Simulation summary

## Zr3Si4C7 (No. 160)
hybrid DFT (HSE06) results
enthalpy of formation: -0.07 eV per atom

## InGaAl2P4 (P-42m), +0.8% uniaxial strain along [001]
GFN1-xTB (tight binding) results
softest optical mode frequency at q = 0 (negative if unstable): 70.96 cm⁻¹

## magnesium sulphide (MgS) (No. 136), -2% biaxial strain in the (110) plane
DFT (PBEsol) results
softest optical mode frequency at q = 0 (negative if unstable): 30.77 cm⁻¹

## MgSrF2 (No. 166)
DFT (PBEsol) results
volume per atom: 18.8 Å³/atom

## plumbic chloride (PbCl4) (No. 121), at 4.5 GPa
HLE16 results
theoretical E_g^dir: 1.816 eV

## BaAl2Se4 (No. 40)
TASK results
m_e*: 0.58 mₑ

## GaAl2N3 (No. 164)
DFT (r2SCAN) results
volume per atom: 8.6 Å³/atom

## MnAu2Ga (No. 225)
hybrid DFT (HSE06) results
DOS within ~0.2 eV of E_F: 0.273 states/eV per atom
spin polarization near the Fermi level: -17.12 %
largest single-site spin moment (m_max): 4.504 Bohr magnetons

## ZrTiAl6 (No. 187)
DFT (r2SCAN) results
density ρ: 3.803 g cm⁻³
mean nearest-neighbor separation: 2.781 Å
unit cell dimension a: 5.661 Å
unit-cell parameter c: 4.735 Å
⟨d⟩ from the Zr site to its 12 NNs: 2.871 Å

## CuSc3P2Te2 (P-4m2)
DFT (PBEsol) results
softest optical mode frequency at q = 0 (negative if unstable): 31.95 cm⁻¹

## NbCoGe (No. 186)
HSE12s+SOC results
DOS within ~0.2 eV of E_F: 0.223 states/eV per atom

## YPd2AlGa2 (No. 164)
DFT (PBEsol) results
enthalpy of formation: -0.79 eV per atom

## Lu3As2S (No. 164), on the lattice of Sc3As2S
DFT (PBEsol) results
basal-plane ρ_e-ph at room temperature: 13.74 μΩ-cm
e-ph resistivity at room temperature (I ∥ c): 16.88 μΩ-cm
electron-phonon coupling parameter: 0.238
electronic mean free path at room temperature: 13.56 nm

## Mg4CdZnO6 (No. 6)
SevenNet-l3i5 (machine-learned potential) results
G_H: 28.09 GPa
polycrystalline Young's modulus (Hill): 76.13 GPa
highest Γ-point phonon frequency of the simulation cell: 658.8 cm⁻¹
formation energy referenced to the P-4m2 phases of Mg5ZnO6 and Cd5ZnO6: 14.76 meV/atom
polycrystalline Poisson's ratio ν (Hill average): 0.355
polycrystalline longitudinal elastic wave velocity v_l: 6.218 km/s

## Ti3AuN (P63/mmc)
PET-OMat-S (machine-learned potential) results
G_H: 65.62 GPa
polycrystalline Young's modulus (Hill): 172.1 GPa
elastic constant C11: 267.6 GPa
elastic constant C12: 103.4 GPa
elastic constant C13: 87.82 GPa
elastic constant C33: 275.0 GPa

## CsNa2Sc3Se6 (No. 8)
DFT (PBEsol) results
remark: doubtful
m_e*: 0.76 mₑ

## CsLiI2 (P4/nmm)
DFT (r2SCAN) results
remark: doubtful: two programs disagree under PBEsol
m_e*: 0.45 mₑ

## K2SrIn (No. 123)
mBEEF results
enthalpy of formation: 0.10 eV per atom

## TiNbAs (No. 129)
PET-OMAD-S (machine-learned potential) results
remark: doubtful: the cell is unstable against strain in DFT
elastic constant C11: 170.9 GPa
elastic constant C12: 173.4 GPa
elastic constant C13: 83.75 GPa
elastic constant C33: 309.3 GPa
elastic constant C44: 30.43 GPa

## CsRbK2Cl4 (No. 10)
DFT (r2SCAN) results
m_e*: 0.44 mₑ

## Ta2TiMo9 (No. 71)
PET-OMat-S (machine-learned potential) results
G_H: 86.96 GPa
polycrystalline Young's modulus (Hill): 231.6 GPa
highest Γ-point phonon frequency of the simulation cell: 269.0 cm⁻¹
formation energy referenced to the Immm phases of TiMo3 and TaMo3: -2.777 meV/atom
polycrystalline Poisson's ratio ν (Hill average): 0.332
polycrystalline longitudinal elastic wave velocity v_l: 5.623 km/s

## niobium metal (Nb)
GFN1-xTB (tight binding) results
volume per atom: 19.1 Å³/atom
experiment: volume = 17.98 Å³/atom (diffraction)

## Si2SnGe (No. 9), -2% uniaxial strain along [001]
hybrid DFT (HSE06) results
theoretical band gap: 0.77 eV

## MgAuZn2Se4 (No. 121), +2.4% biaxial strain in the (001) plane, other dimensions held
DFT (r2SCAN) results
DOS within ~0.2 eV of E_F: 0.667 states/eV per atom
E_strained − E_unstrained: 10.01 meV/atom
mean in-plane normal stress in the tension-positive convention: 2.564 GPa

## CsK2Br3 (No. 164)
DD-r2SCANH results
theoretical E_g^dir: 7.464 eV

## CoIr7 (No. 225)
mBEEF results
volume per atom: 13.4 Å³/atom

## La2HfZrO7 (No. 8)
MACE-MPA-0 (machine-learned potential) results
volume per atom: 18.5 Å³/atom

## MgCuP (No. 216)
DFT (r2SCAN) results
softest optical mode frequency at q = 0 (negative if unstable): 120.7 cm⁻¹

## Rb2CaCd2Te4 (No. 12)
PBEsol+D3 results
remark: doubtful: it includes the strain energy of another functional's geometry
enthalpy of formation: -0.99 eV per atom

## LaNbAl4 (No. 216)
DFT (r2SCAN) results
softest optical mode frequency at q = 0 (negative if unstable): 90.60 cm⁻¹

## V5Cu (Cmmm)
PET-MAD-S 1.6 (machine-learned potential) results
enthalpy of formation: 0.04 eV per atom

## Ba3Se2Te (P-3m1)
DFT (PBEsol) results
bulk modulus B: 37 GPa